{"formula": "Ga2AlNP2", "sg": "Cm", "xc": "PET-MAD-S 1.6 (machine-learned potential)", "bulk elastic modulus [GPa]": 101}
{"formula": "GeBi2Te4", "sg": "R3m", "xc": "DFT-LDA", "bulk elastic modulus [GPa]": 42}
{"formula": "CdHgZnTe3", "sg": "Cm", "xc": "MACE-MPA-0 (machine-learned potential)", "bulk elastic modulus [GPa]": 37}
{"formula": "Mn2NiZn intermetallic", "sg": "P4/mmm", "xc": "SevenNet-0 (machine-learned potential)", "bulk elastic modulus [GPa]": 125}
{"formula": "Al5Ga3P7Sb", "sg": "Cm", "xc": "SevenNet-0 (machine-learned potential)", "bulk elastic modulus [GPa]": 76}
{"formula": "PtFeCo5Ni intermetallic", "sg": "Immm", "xc": "EAM (force field)", "bulk elastic modulus [GPa]": 180}
{"formula": "Li2LuBiS4 (lithium lutetium bismuth sulfide)", "sg": "C2/m", "xc": "PET-MAD-S 1.6 (machine-learned potential)", "bulk elastic modulus [GPa]": 47}
{"formula": "CdZnCl4", "sg": "C2/m", "xc": "PET-OMAD-S+D3(BJ) (machine-learned potential)", "bulk elastic modulus [GPa]": 28}
{"formula": "TaSiC2", "sg": "R3m", "xc": "GGA-PBEsol", "bulk elastic modulus [GPa]": 210}
{"formula": "GaAlNP", "sg": "P3m1", "xc": "GGA-PBE", "bulk elastic modulus [GPa]": 110}
{"formula": "MgCdIn4O8 (magnesium cadmium indium oxide)", "sg": "F-43m", "xc": "r2SCAN meta-GGA", "bulk elastic modulus [GPa]": 147}
{"formula": "Si8GeCSn6", "sg": "Amm2", "xc": "PET-MAD-S 1.6 (machine-learned potential)", "bulk elastic modulus [GPa]": 69}
{"formula": "Li3PSeS3", "sg": "Cm", "xc": "SevenNet-0+D3(BJ) (machine-learned potential)", "bulk elastic modulus [GPa]": 29}
{"formula": "Bi4Se3SI4", "sg": "Pm", "xc": "DFT-LDA", "bulk elastic modulus [GPa]": 25}
{"formula": "In4GaAsPSb3", "sg": "Cm", "xc": "PET-OMAD-S (machine-learned potential)", "bulk elastic modulus [GPa]": 49}
{"formula": "LiInAg6O4", "sg": "R-3m", "xc": "MACE-MPA-0 (machine-learned potential)", "bulk elastic modulus [GPa]": 50}
{"formula": "Ni3Sn3Bi intermetallic", "sg": "Cm", "xc": "MACE-MPA-0 (machine-learned potential)", "bulk elastic modulus [GPa]": 91}
{"formula": "SrCH2O3Cl", "sg": "C2/m", "xc": "MACE-MPA-0 (machine-learned potential)", "bulk elastic modulus [GPa]": 31}
{"formula": "cubic BAs", "sg": "F-43m", "experiment": "bulk modulus = 148 GPa (zinc blende)", "xc": "DFT-LDA", "bulk elastic modulus [GPa]": 143}
{"formula": "PdSeS", "sg": "P21/c", "xc": "PET-OMAD-S (machine-learned potential)", "bulk elastic modulus [GPa]": 38}
{"formula": "Ga6P3SbAs2", "sg": "Pm", "xc": "GFN1-xTB (tight binding)", "bulk elastic modulus [GPa]": 63}
{"formula": "MgCdCu4Si2Se8", "sg": "Pm", "xc": "MACE-MPA-0 (machine-learned potential)", "bulk elastic modulus [GPa]": 57}
{"formula": "HfZr2N3 (hafnium zirconium nitride)", "sg": "Pmmn", "xc": "MACE-MPA-0 (machine-learned potential)", "bulk elastic modulus [GPa]": 260}
{"formula": "W2GeSi3", "sg": "Aem2", "xc": "MACE-MPA-0 (machine-learned potential)", "bulk elastic modulus [GPa]": 271}